Simulation summary

Calculations on Rb₂Pd₃Se₄ (Fddd) (-0.75% biaxial strain parallel to (001)) with PBEsol (remark: doubtful) yield a c of 27.14 Å. Experimentally, Rb2Pd3Se4 (orthorhombic Fddd, layered kagome) has a = 11.075, b = 27.094, c = 6.355 Å (powder XRD, on the paper's own axes).
With PBE, we obtain for Pb₃HfTi₂O₉ (P-3m1) (-1% biaxial strain parallel to (10-10)) a c of 6.998 Å, a calculated density of 8.802 g/cm3, a nearest-neighbor distance averaged over all atoms of 2.105 Å, a shortest bond length from Hf to its first coordination sphere of 2.076 Å, a largest Hf–ligand distance in the first coordination shell of 2.084 Å and a perpendicular strain ε⊥ along the (10-10) normal of 0.608 %.
Calculations on tetragonal perovskite BaTiO₃ (+2.4% biaxial strain parallel to (100)) with PBEsol yield a c of 4.141 Å, a calculated density of 5.929 g/cm3, a nearest-neighbor distance averaged over all atoms of 2.078 Å, a shortest bond length from Ba to its first coordination sphere of 2.774 Å, a largest Ba–ligand distance in the first coordination shell of 2.999 Å and a perpendicular strain ε⊥ along the (100) normal of -1.566 %. Experiment gives unstrained BaTiO3 (perovskite, P4mm) a density of 6 g/cm³ (approximate). Experiment gives unstrained BaTiO3 (tetragonal perovskite, P4mm) a = 3.992, c = 4.036 Å (298 K).
With r2SCAN+D3(BJ), we obtain for Ba2N (R-3m) a c of 22.67 Å, a calculated density of 4.610 g/cm3 and a nearest-neighbor distance averaged over all atoms of 2.741 Å. Measurements on Ba2N (R-3m) find a = 4.029, c = 22.425 Å (293 K, diffraction).
Calculations on Pb5S4Se (R-3m) (+0.8% uniaxial strain along [1-100]) with PBE yield a c of 52.23 Å, a calculated density of 7.439 g/cm3, a nearest-neighbor distance averaged over all atoms of 3.016 Å, a shortest bond length from Se to its first coordination sphere of 3.089 Å, a largest Se–ligand distance in the first coordination shell of 3.091 Å and an average transverse strain of -0.242 %.
Calculations on In3AlO6 (R3) (+1.5% biaxial strain in the (11-20) plane) with r2SCAN yield a c of 14.29 Å, a calculated density of 6.598 g/cm3, a nearest-neighbor distance averaged over all atoms of 2.001 Å, a shortest bond length from In to its first coordination sphere of 2.107 Å, a largest In–ligand distance in the first coordination shell of 2.318 Å and a perpendicular strain ε⊥ along the (11-20) normal of -1.226 %.
With PBE, we obtain for La₂CoAlO₆ (P4/mmm) (+1% biaxial strain parallel to (100)) a c of 3.861 Å, a calculated density of 6.766 g/cm3, a nearest-neighbor distance averaged over all atoms of 2.066 Å, a shortest bond length from Al to its first coordination sphere of 1.903 Å, a largest Al–ligand distance in the first coordination shell of 1.931 Å and a perpendicular strain ε⊥ along the (100) normal of -0.629 %.
With PBEsol, we obtain for ordered BaZr₀.₅Ti₀.₅O₃ (P4/mmm) (+2% biaxial strain parallel to (100)) a c of 4.188 Å, a calculated density of 6.055 g/cm3, a nearest-neighbor distance averaged over all atoms of 2.186 Å, a shortest bond length from Ba to its first coordination sphere of 2.842 Å, a largest Ba–ligand distance in the first coordination shell of 2.936 Å and a perpendicular strain ε⊥ along the (100) normal of -1.236 %.
Calculations on ScZnInO4 (R3m) (-2.4% uniaxial strain along [11-20]) with PBEsol yield a c of 26.50 Å, a calculated density of 5.507 g/cm3, a nearest-neighbor distance averaged over all atoms of 2.019 Å, a shortest bond length from In to its first coordination sphere of 2.188 Å, a largest In–ligand distance in the first coordination shell of 2.259 Å and an average transverse strain of 0.891 %.
Calculations on KLaSn₂O₆ (P4/mmm) (-0.8% biaxial strain parallel to (100)) with PBEsol yield a c of 8.110 Å, a calculated density of 6.412 g/cm3, a nearest-neighbor distance averaged over all atoms of 2.175 Å, a shortest bond length from La to its first coordination sphere of 2.668 Å, a largest La–ligand distance in the first coordination shell of 2.858 Å and a perpendicular strain ε⊥ along the (100) normal of 0.474 %.
With PBEsol, we obtain for AgLi₅AlSn (R3m) (remark: doubtful) a c of 22.33 Å.
With PBEsol, we obtain for Co₂AuCu₃Sn₆ (P312) (+2.4% [11-20] uniaxial strain) a c of 5.108 Å, a calculated density of 9.150 g/cm3, a nearest-neighbor distance averaged over all atoms of 2.562 Å, a shortest bond length from Co to its first coordination sphere of 2.554 Å, a largest Co–ligand distance in the first coordination shell of 2.651 Å and an average transverse strain of -0.786 %.
With PBE, we obtain for tetragonal perovskite SrRuO₃ (I4/mcm) (-2.4% biaxial strain parallel to (100)) a c of 7.840 Å, a calculated density of 6.504 g/cm3, a nearest-neighbor distance averaged over all atoms of 2.089 Å, a shortest bond length from O to its first coordination sphere of 1.960 Å, a largest O–ligand distance in the first coordination shell of 1.998 Å and a perpendicular strain ε⊥ along the (100) normal of 2.326 %. In experiments on unstrained SrRuO3 (orthorhombic, Pnma), the density is 6.484 g/cm³.
With PBEsol, we obtain for ordered HfSn₀.₅Si₀.₂₅Ge₀.₂₅O₄ (P-4m2) (-2% [100] uniaxial strain) (remark: doubtful: the cells may differ in a second way, such as a distortion that only some of them made, so their differences needn't come from the stated change) a c of 6.512 Å, a calculated density of 7.532 g/cm3, a nearest-neighbor distance averaged over all atoms of 1.859 Å, a shortest bond length from Si to its first coordination sphere of 1.617 Å, a largest Si–ligand distance in the first coordination shell of 1.671 Å and an average transverse strain of 0.652 %.
With PBE, we obtain for ordered In₀.₅Ga₀.₅AlO₃ (R3) (+3% [1-100] uniaxial strain) a c of 13.66 Å, a calculated density of 5.423 g/cm3, a nearest-neighbor distance averaged over all atoms of 1.928 Å, a shortest bond length from O to its first coordination sphere of 1.873 Å, a largest O–ligand distance in the first coordination shell of 2.250 Å and an average transverse strain of -0.829 %.
Calculations on In2GaScN4 (I-4) (+2.4% biaxial strain in the (100) plane) with PBEsol yield a c of 9.907 Å, a calculated density of 5.841 g/cm3, a nearest-neighbor distance averaged over all atoms of 2.037 Å, a shortest bond length from In to its first coordination sphere of 2.165 Å, a largest In–ligand distance in the first coordination shell of 2.180 Å and a perpendicular strain ε⊥ along the (100) normal of -3.442 %.
Calculations on PtSi₄ (P4/nbm) (-4.5% [100] uniaxial strain) with PBE yield a c of 4.852 Å, a calculated density of 6.705 g/cm3, a nearest-neighbor distance averaged over all atoms of 2.504 Å, a shortest bond length from Si to its first coordination sphere of 2.502 Å, a largest Si–ligand distance in the first coordination shell of 3.353 Å and an average transverse strain of 2.248 %.
With PBE, we obtain for CaMgNH (I4₁md) (+1.5% biaxial strain parallel to (100)) a c of 10.27 Å, a calculated density of 2.371 g/cm3, a nearest-neighbor distance averaged over all atoms of 2.227 Å, a shortest bond length from Ca to its first coordination sphere of 2.308 Å, a largest Ca–ligand distance in the first coordination shell of 2.749 Å and a perpendicular strain ε⊥ along the (100) normal of -0.674 %.
With r2SCAN, we obtain for RbCuTiN₂ (P-4m2) (+3% [100] uniaxial strain) a c of 6.481 Å, a calculated density of 4.400 g/cm3, a nearest-neighbor distance averaged over all atoms of 2.192 Å, a shortest bond length from Rb to its first coordination sphere of 2.931 Å, a largest Rb–ligand distance in the first coordination shell of 3.694 Å and an average transverse strain of -0.754 %.
Calculations on ScInAlN3 (P3m1) (-0.75% biaxial strain in the (10-10) plane) with LDA yield a c of 7.496 Å, a calculated density of 6.109 g/cm3, a nearest-neighbor distance averaged over all atoms of 2.141 Å, a shortest bond length from In to its first coordination sphere of 2.243 Å, a largest In–ligand distance in the first coordination shell of 2.289 Å and a perpendicular strain ε⊥ along the (10-10) normal of 0.482 %.
With PBE, we obtain for ordered Mg₀.₅Cd₀.₂₅Zn₀.₂₅O (P4/mmm) (-1% biaxial strain parallel to (100)) a c of 4.411 Å, a calculated density of 5.509 g/cm3, a nearest-neighbor distance averaged over all atoms of 2.205 Å, a shortest bond length from O to its first coordination sphere of 2.205 Å, a largest O–ligand distance in the first coordination shell of 2.250 Å and a perpendicular strain ε⊥ along the (100) normal of 0.992 %.
With PBEsol, we obtain for LaSb₂FeO₆ (R3) (remark: doubtful) a c of 14.25 Å.
With r2SCAN, we obtain for La₃Ti₂AlO₉ (P4/mmm) (-1% biaxial strain parallel to (100)) a c of 11.55 Å, a calculated density of 6.519 g/cm3, a nearest-neighbor distance averaged over all atoms of 2.068 Å, a shortest bond length from O to its first coordination sphere of 1.827 Å, a largest O–ligand distance in the first coordination shell of 2.004 Å and a perpendicular strain ε⊥ along the (100) normal of 0.689 %.
Calculations on ordered MgSe₀.₂₅Te₀.₇₅ (P-4m2) (-0.75% biaxial strain parallel to (100)) with PBEsol yield a c of 12.42 Å, a calculated density of 3.720 g/cm3, a nearest-neighbor distance averaged over all atoms of 2.707 Å, a shortest bond length from Se to its first coordination sphere of 2.601 Å, a largest Se–ligand distance in the first coordination shell of 2.610 Å and a perpendicular strain ε⊥ along the (100) normal of 0.753 %.
With r2SCAN, we obtain for La5AgPb3 (P63/mcm) (+1.6% biaxial strain in the (10-10) plane) a c of 7.116 Å, a calculated density of 7.906 g/cm3, a nearest-neighbor distance averaged over all atoms of 3.305 Å, a shortest bond length from La to its first coordination sphere of 3.177 Å, a largest La–ligand distance in the first coordination shell of 3.729 Å and a perpendicular strain ε⊥ along the (10-10) normal of -1.311 %. Experimentally, unstrained La5AgPb3 (P63/mcm) has a = 9.774, c = 6.89 Å (powder X-ray diffraction).
Calculations on ReMoO₆ (P42₁2) (-3% biaxial strain parallel to (100)) with PBEsol yield a c of 7.375 Å, a calculated density of 6.158 g/cm3, a nearest-neighbor distance averaged over all atoms of 1.859 Å, a shortest bond length from Re to its first coordination sphere of 1.827 Å, a largest Re–ligand distance in the first coordination shell of 1.882 Å and a perpendicular strain ε⊥ along the (100) normal of 0.618 %.
With PBE, we obtain for Sr2ZrRuO6 (I4/m) (+1.5% uniaxial strain along [100]) a c of 8.145 Å, a calculated density of 5.768 g/cm3, a nearest-neighbor distance averaged over all atoms of 2.137 Å, a shortest bond length from Zr to its first coordination sphere of 2.076 Å, a largest Zr–ligand distance in the first coordination shell of 2.095 Å and an average transverse strain of -0.421 %.
Calculations on WSeS (P-6m2) (-0.75% uniaxial strain along [11-20]) with PBE+D3(BJ) yield a c of 24.97 Å, a calculated density of 8.816 g/cm3, a nearest-neighbor distance averaged over all atoms of 2.459 Å, a shortest bond length from S to its first coordination sphere of 2.409 Å, a largest S–ligand distance in the first coordination shell of 2.422 Å and an average transverse strain of 0.123 %.
Calculations on NbWS₂Se₂ (P-6m2) (-1.5% [11-20] uniaxial strain) with PBE+D3(BJ) yield a c of 12.42 Å, a calculated density of 7.269 g/cm3, a nearest-neighbor distance averaged over all atoms of 2.493 Å, a shortest bond length from Nb to its first coordination sphere of 2.561 Å, a largest Nb–ligand distance in the first coordination shell of 2.570 Å and an average transverse strain of 0.324 %.
With r2SCAN, we obtain for Ag (R-3m) (-3% uniaxial strain along [1-100]) a c of 21.56 Å, a calculated density of 10.40 g/cm3, a nearest-neighbor distance averaged over all atoms of 2.842 Å, a shortest bond length from Ag to its first coordination sphere of 2.842 Å, a largest Ag–ligand distance in the first coordination shell of 2.964 Å and an average transverse strain of 1.252 %. When unstrained Ag (Fm-3m) is measured, the density is 10.5 g/cm³ (pure).
With PBEsol, we obtain for CuAu-ordered GaSb₀.₅As₀.₅ (P-4m2) (-0.8% biaxial strain parallel to (100)) a c of 5.854 Å, a calculated density of 5.478 g/cm3, a nearest-neighbor distance averaged over all atoms of 2.520 Å, a shortest bond length from As to its first coordination sphere of 2.489 Å, a largest As–ligand distance in the first coordination shell of 2.498 Å and a perpendicular strain ε⊥ along the (100) normal of 0.535 %.
Calculations on ordered Ta₀.₅Nb₀.₅Co₂ (R-3m) (-1% [1-100] uniaxial strain) with PBEsol yield a c of 23.05 Å, a calculated density of 11.63 g/cm3, a nearest-neighbor distance averaged over all atoms of 2.463 Å, a shortest bond length from Ta to its first coordination sphere of 2.720 Å, a largest Ta–ligand distance in the first coordination shell of 2.886 Å and an average transverse strain of 0.280 %.